{"formula": "Ba3Sn2As4", "sg": "P21/c", "case": "+3.6% uniaxial strain along [001]", "xc": "PET-MAD-S 1.6+D3(BJ) (machine-learned potential)", "energy relative to the unstrained cell [meV/atom]": 6.519, "uniaxial stress, positive in tension [GPa]": 1.832}
{"formula": "monoclinic Fe1 Ni1", "sg": "C2/m", "xc": "LDA", "magnetic moment [μB per atom]": 1.62, "measured": "Fe0.5Ni0.5 (alloy, Fm-3m): saturation moment per atom = 1.56 μB (single crystal, 300 K, disordered, volume magnetization)"}
{"formula": "hexagonal Ni3 Sb4 V2", "sg": "P6₃/mmc", "xc": "PBE", "formation energy [eV per atom]": -0.15}
{"formula": "monoclinic Cu1 Fe1 Mo2 O8", "sg": "C2/c", "xc": "PBE+U", "volume [Å³ per atom]": 11.2}
{"formula": "tetragonal Cd1 Fe1 Te2", "sg": "P4̄m2", "case": "ε_biax = +1% in the (001) plane", "xc": "PBE", "volume [Å³ per atom]": 31.6}
{"formula": "tetragonal I1 Sc1 Se2 Sn1", "sg": "I4̄m2", "xc": "PET-OMAD-S (machine-learned potential)", "remark": "without LO-TO splitting", "highest zone-center phonon [cm⁻¹]": 253}
{"formula": "monoclinic As1 Li6 O8 Sb1", "sg": "P2", "xc": "SevenNet-l3i5 (machine-learned potential)", "formation energy [eV per atom]": -1.83}
{"formula": "cubic ordered Ta₀.₅Nb₀.₅Co₂", "sg": "F4̄3m", "case": "uniaxial [001] strain of +1%", "xc": "PBEsol", "density [g/cm³]": 11.45, "mean distance to the nearest neighbour [Å]": 2.479, "shortest distance from Nb to its first shell of neighbours [Å]": 2.753, "longest distance from Nb to its first shell of neighbours [Å]": 2.884, "mean transverse strain [%]": -0.310}
{"formula": "rhombohedral Co1 Ni1 O2", "sg": "R3̄m", "case": "ε_biax = +2.25% in the (0001) plane", "xc": "PBEsol", "remark": "doubtful", "density of states within about 0.2 eV of the Fermi level [states/eV per atom]": 0.434, "mean Fermi velocity [10⁵ m/s]": 2.349}
{"formula": "tetragonal Al1 Co1 Cu2", "sg": "P4mm", "xc": "PET-OMat-S (machine-learned potential)", "bulk modulus [GPa]": 151}
{"formula": "monoclinic ordered PtSSe₀.₅Te₀.₅", "sg": "Cm", "xc": "PBE+D3(BJ)", "shortest distance from S to its first shell of neighbours [Å]": 2.389, "longest distance from S to its first shell of neighbours [Å]": 2.488}
{"formula": "tetragonal Nb1 O8 Si2 Zr1", "sg": "I4̄m2", "case": "(110) plane strained biaxially by +3%, remaining dimensions unchanged", "xc": "PBEsol", "density of states within about 0.4 eV of the Fermi level [states/eV per atom]": 0.265, "mean in-plane stress, positive in tension [GPa]": 14.12}
{"formula": "wurtzite InP", "sg": "P63mc", "xc": "PBE", "shear modulus (Hill average) [GPa]": 31.08, "Young's modulus (Hill average) [GPa]": 79.42, "elastic constant C11 [GPa]": 104.6, "elastic constant C12 [GPa]": 42.32, "elastic constant C13 [GPa]": 30.54, "measured": "InP (F-43m): shear modulus = 33 GPa, Young's modulus = 89 GPa"}
{"formula": "orthorhombic Co1 Cu1", "sg": "Cmmm", "case": "under 20 GPa", "xc": "vdW-DF-cx", "density of states within about 0.2 eV of the Fermi level [states/eV per atom]": 1.015, "mean Fermi velocity [10⁵ m/s]": 3.118, "spin polarisation near the Fermi level [%]": -64.39, "largest spin moment on one atom [μB]": 1.472}
{"formula": "hexagonal Ge1 Pd1 Ti1", "sg": "P6̄2m", "xc": "r2SCAN+rVV10", "remark": "doubtful: it includes the strain energy of another functional's geometry", "formation energy [eV per atom]": -0.73}
{"formula": "L12 scandium trialuminide", "sg": "Pm3̄m", "xc": "PET-OMat-S (machine-learned potential)", "remark": "without LO-TO splitting", "highest zone-center phonon [cm⁻¹]": 329}
{"formula": "Hg2Zn3O5", "sg": "R3m", "xc": "SevenNet-l3i5 (machine-learned potential)", "formation energy [eV per atom]": -0.87}
{"formula": "cubic ordered Al₀.₂₅Ga₀.₇₅P", "sg": "P4̄3m", "case": "(001) plane strained biaxially by +2.4%, remaining dimensions unchanged", "xc": "WC", "calculated band gap [eV]": 1.42}
{"formula": "InGaAl2O6", "sg": "R3", "case": "+1.6% uniaxial strain along [0001], other dimensions held", "xc": "PBE", "energy relative to the unstrained cell [meV/atom]": 2.381, "uniaxial stress, positive in tension [GPa]": 4.943}
{"formula": "Ba2BiNbO6", "sg": "P4/mmm", "xc": "PBEsol", "density of states within about 0.2 eV of the Fermi level [states/eV per atom]": 0.127}
{"formula": "alpha-tungsten monocarbide", "case": "ε_biax = -3% in the (0001) plane", "xc": "PET-OMat-S (machine-learned potential)", "remark": "without LO-TO splitting", "highest zone-center phonon [cm⁻¹]": 643}
{"formula": "rhombohedral Cd1 In1 O4 Sc1", "sg": "R3m", "case": "uniaxial [0001] strain of +3%", "xc": "SevenNet-0 (machine-learned potential)", "energy relative to the unstrained cell [meV/atom]": 6.070, "uniaxial stress, positive in tension [GPa]": 4.596}
{"formula": "orthorhombic ordered Sn₀.₂₅Ge₀.₂₅Si₀.₅O₂", "sg": "Imm2", "case": "(010) plane strained biaxially by +2%, remaining dimensions unchanged", "xc": "HSE06", "calculated band gap [eV]": 3.92}
{"formula": "Cd5SeTe4", "sg": "I4/mmm", "case": "-1% uniaxial strain along [110]", "xc": "SevenNet-l3i5 (machine-learned potential)", "energy relative to the unstrained cell [meV/atom]": 0.508, "uniaxial stress, positive in tension [GPa]": -0.598}
{"formula": "triclinic Ga9 In2 N12 Y1", "sg": "P1", "xc": "PBE", "electron effective mass [electron masses]": 0.13}
{"formula": "tetragonal cadmium difluoride (CdF₂)", "sg": "P4₂/mnm", "xc": "PBE", "volume [Å³ per atom]": 16.3, "measured": "CdF2 (Fm-3m): volume = 13.03 Å³/atom (diffraction)"}
{"formula": "Bi1 Sb1 Te3", "case": "sheet, in-plane ε_xx = ε_yy = +1.5%", "xc": "PBE+D3(BJ)", "electron affinity [eV]": 4.53}
{"formula": "NbPtS2Se2", "sg": "P2/m", "xc": "PBE+D3(BJ)", "volume [Å³ per atom]": 20.4}
{"formula": "M'-yttrium orthotantalate", "case": "ε_biax = -1.6% in the (001) plane", "xc": "PBE", "hole mass (harmonic mean over directions) [m_e]": 1.880, "energy relative to the unstrained cell [meV/atom]": 5.245, "mean in-plane stress, positive in tension [GPa]": -4.095}
{"formula": "Sr2HfGeO6", "sg": "Fm-3m", "xc": "revPBE", "formation energy [eV per atom]": -2.65}
{"formula": "trigonal ordered CuAl₀.₅Ga₀.₅O₂", "sg": "P3̄m1", "xc": "SevenNet-0 (machine-learned potential)", "volume [Å³ per atom]": 10.8}
{"formula": "tetragonal lead metastannate (PbSnO₃)", "sg": "P4mm", "case": "using the PbTiO₃ cell parameters", "xc": "LDA", "remark": "without LO-TO splitting", "highest zone-center phonon [cm⁻¹]": 859}